First-principles data

compound, space group, system, experiment, functional, remark, result
RbCrTeO6, "P312, trigonal", at 15 gigapascals, -, mBJ, -, net magnetization 0.11 μB/atom
BaCaRuBO6, "F-43m, cubic", -, -, HSE06 hybrid DFT, not the ground state, net magnetization 0.30 μB/atom
NiTiO3, "R32, rhombohedral", "R32 ordered phase, 12% dissimilar pairs", -, SevenNet-0 (machine-learned potential), -, energy relative to the R32 ordering with 88% unlike pairs 96.93 meV per atom
Hg5SSeTe3, "R3m, rhombohedral", -, -, PET-OMAD-S (machine-learned potential), -, ΔE_f -0.13 eV/atom
Zr3Pd2PtIn3, "P-62m, hexagonal", -, -, PBEsol+DMFT, -, max. long-lived d moment (PM state) 0.024 μB; largest instantaneous d-shell magnetic moment 0.802 μB; ratio of the quasiparticle effective mass to the band mass 1.006
Cd3Mg2Te5, "R3m, rhombohedral", under biaxial strain of +2.4% in the (0001) plane, -, DFT (PBEsol), -, V/N 34.8 Å3/atom
Ba3In2O6, "I4/mmm, tetragonal", under biaxial strain of -2.4% in the (001) plane, -, WC, -, calculated smallest direct gap 1.675 eV
SnGeCSi5, P222, +3% uniaxial strain along [001], -, HSE06 hybrid DFT, -, calculated electronic band gap 0.00 eV
double perovskite Sr2AlTaO6, Fm-3m, -, -, r2SCAN meta-GGA, -, total energy with respect to the P4/mmm structure (form 1) -50.29 meV per atom
TaNb2VO10, "Cm, monoclinic", -, -, DFT (PBEsol), -, hole effective mass m_h* harmonically averaged over directions 2.571 mₑ
Zr2CrWTa4C8, "P-1, triclinic", under biaxial strain of -1.5% in the (001) plane, -, DFT (PBEsol), -, net magnetization 0.09 μB/atom
SnPbGe2, "Cm, monoclinic", -, -, BEEF-vdW, -, density of states within about 0.4 eV of the Fermi energy 0.143 states/eV per atom
MnPd2PtNi4, "P4/mmm, tetragonal", -, -, DFT-LDA, -, bulk modulus K 219 GPa
PbSrSTe, R3m, -, -, DFT (PBEsol), -, lowest zone-center optical phonon frequency (negative if imaginary) 58.26 cm⁻¹; one-third of the trace of the high-frequency dielectric tensor 9.133; isotropically averaged refractive index n(λ → ∞) 3.022
Li3TaO4, "Pm, monoclinic", -, Li3TaO4 (C2/c): volume 9.39 Å³/atom (diffraction), DFT (PBEsol), -, V/N 11.9 Å3/atom
ZnSiP2, "Pna21, orthorhombic", "+1.5% [100] uniaxial strain, lateral dimensions fixed", "unstrained ZnSiP2 (chalcopyrite, I-42d): band gap 2.07 eV (298 K, pseudodirect, possibly indirect)", r2SCAN meta-GGA, -, calculated electronic band gap 1.80 eV